Crystal  Space group  System  Functional  Remark  Result  experiment
NaCaInF6  P3  -  DFT (r2SCAN)  -  electron effective mass m* 0.58 m₀  -
LaCuSe₂  #51  -  DFT (r2SCAN)  -  average volume per atom 27.6 Å^3/atom  LaCuSe2 (P21/c): volume 23.06 Å³/atom (diffraction)
BaZnSn  C2/m  -  DFT-PBEsol  doubtful  dimensionless electron–phonon coupling λel-ph 0.147; conduction-electron mean free path at 300 K 20.88 nm  -
Pt₂Br₅ClI₂  #8  -  r2SCAN+D3(BJ)  doubtful  mean electronic dielectric constant ε∞ 10.10; long-wavelength index of refraction (isotropic average) 3.179  -
HfNbIn  #107  -  DFT (r2SCAN)  -  ΔHf -0.09 eV atom⁻¹  -
Ca₃N₂  #164  +2.4% (10-10) biaxial strain, out-of-plane dimension fixed  DFT-PBEsol  -  elastic strain energy 8.438 meV/atom; mean in-plane stress (negative in compression) 3.158 GPa  -
ScRhSi  #189  -  PBEsol+DMFT  -  largest screened d-shell local moment in the paramagnetic phase 0.021 μB; largest instantaneous d-electron local moment 1.200 μB; effective mass enhancement 1.045  -
HgGaAlTe₂SSe  #1  -  DFT-PBEsol  -  electron effective mass m* 0.17 m₀  -
CuAuAgIn  #119  -  hybrid DFT (HSE06)  -  ΔHf -0.11 eV atom⁻¹  -
ScGa6AlN8  P-42m  -  PET-OMAD-S (machine-learned potential)  -  ΔHf -0.83 eV atom⁻¹  -
Sc₄Al₂CN  #164  -  LDA (VWN)  -  DOS near EF (about ±0.2 eV) 0.642 states/eV per atom  -
wurtzite MgTe  -  uniaxial [11-20] strain of -3%, laterally clamped  PET-MAD-S 1.6 (machine-learned potential)  -  lowest Γ-point phonon frequency excluding acoustic modes (imaginary reported as negative) 36.57 cm⁻¹  -
HfZrO₄  #119  +1.5% (001) biaxial strain  DFT (r2SCAN)  -  elastic strain energy 5.527 meV/atom; mean in-plane stress (negative in compression) 4.309 GPa  -
Sc6SiGeC2  Fm-3m  -  hybrid DFT (HSE06)  without LO-TO splitting  ω_max(Γ) 591 cm⁻¹  -
RbAu₂PS₄  #23  -  hybrid DFT (HSE06)  without LO-TO splitting  ω_max(Γ) 545 cm⁻¹  -
K₂HgTe  #225  -  DFT-PBEsol  -  lowest Γ-point phonon frequency excluding acoustic modes (imaginary reported as negative) 39.07 cm⁻¹; mean electronic dielectric constant ε∞ 7.029; long-wavelength index of refraction (isotropic average) 2.651; optical anisotropy Δn (ne − no) 0.000  -